At the GGA-PBE level, Bi_Mg (site 3 of 3) in Mg3CdZn2O6 (P3m1) (1 in 9) shows a unit-cell edge length a of 3.382 Å, a unit-cell edge length c of 16.45 Å, a ⟨d⟩ from the doped site to its 4 NNs of 2.301 Å and a relative change in volume per atom of 4.493 %.
At the GGA-PBE level, α-TeO2 shows a unit-cell edge length a of 4.976 Å and a unit-cell edge length c of 7.629 Å. In experiments on it, a = 4.81, c = 7.613 Å (paratellurite, tetragonal).
At the GGA-PBE level, Sn_Si in Si4GeC3 (P-43m) (1 in 16) shows a unit-cell edge length a of 4.738 Å, a ⟨d⟩ from the doped site to its 4 NNs of 2.276 Å and a relative change in volume per atom of 2.491 %.
At the GGA-PBE level, YSc2GaN4 (R3m) shows a unit-cell edge length a of 3.249 Å and a unit-cell edge length c of 31.18 Å.
At the GGA-PBEsol level, ilmenite-type MgMnO3 shows a unit-cell edge length a of 4.927 Å and a unit-cell edge length c of 13.67 Å. In the lab, it shows a = 4.943, c = 13.725 Å (powder neutron diffraction).
At the GGA-PBEsol level, P_N (next to 6 Ti) in Ti3Nb2N5 (I4/mmm) (10% P) shows a unit-cell edge length a of 3.096 Å, a unit-cell edge length c of 21.65 Å, a ⟨d⟩ from the doped site to its 6 NNs of 2.229 Å and a relative change in volume per atom of 5.595 %.
At the GGA-PBE level, N_O (site 1 of 10) in Ta3SbO10 (Pm) (10% N) shows a unit-cell edge length a of 3.888 Å, a cell length b of 3.883 Å, a unit-cell edge length c of 13.21 Å, a ⟨d⟩ from the doped site to its 2 NNs of 2.051 Å and a relative change in volume per atom of 0.709 %.
According to GGA-PBEsol, Hf_Y in TbYFe4 (F-43m) (1 in 4) has a unit-cell edge length a of 7.062 Å, a ⟨d⟩ from the doped site to its 16 NNs of 2.920 Å and a relative change in volume per atom of -1.331 %.
According to r²SCAN, rock-salt CsCl (Fm-3m) has a unit-cell edge length a of 7.003 Å. Measurements on it find a = 6.94 Å (β, NaCl type).
According to GGA-PBEsol, RuIr2NiAl4 (R-3m) has a unit-cell edge length a of 4.189 Å and a unit-cell edge length c of 20.45 Å.
According to GGA-PBEsol, CuAuSn (I4/mmm) has a unit-cell edge length a of 4.079 Å, a unit-cell edge length c of 12.79 Å, a crystal density of 11.84 g cm⁻³, a ⟨dNN⟩ of 2.667 Å and a smallest interatomic separation of 2.634 Å.
According to GGA-PBE, Na2Au2TeSe (Amm2) has a unit-cell edge length a of 8.533 Å, a cell length b of 4.667 Å, a unit-cell edge length c of 7.929 Å, a crystal density of 6.800 g cm⁻³, a ⟨dNN⟩ of 2.800 Å and a smallest interatomic separation of 2.562 Å.
At the GGA-PBEsol level, Sn_In (site 1 of 2) in In2AlN3 (P-3m1) (6.25% Sn) shows a unit-cell edge length a of 3.148 Å, a unit-cell edge length c of 15.60 Å, a ⟨d⟩ from the doped site to its 6 NNs of 2.256 Å and a relative change in volume per atom of 0.757 %.
According to GGA-PBE, GeSc2Te4 (I-4m2) has a unit-cell edge length a of 5.910 Å, a unit-cell edge length c of 11.71 Å, a crystal density of 5.467 g cm⁻³, a ⟨dNN⟩ of 2.910 Å and a smallest interatomic separation of 2.883 Å.
According to GGA-PBE, GeAlAsSe (P4/mmm) has a unit-cell edge length a of 3.870 Å and a unit-cell edge length c of 5.424 Å.
At the GGA-PBEsol level, Ga5AlN3P3 (P3m1) shows a unit-cell edge length a of 3.495 Å and a unit-cell edge length c of 17.34 Å.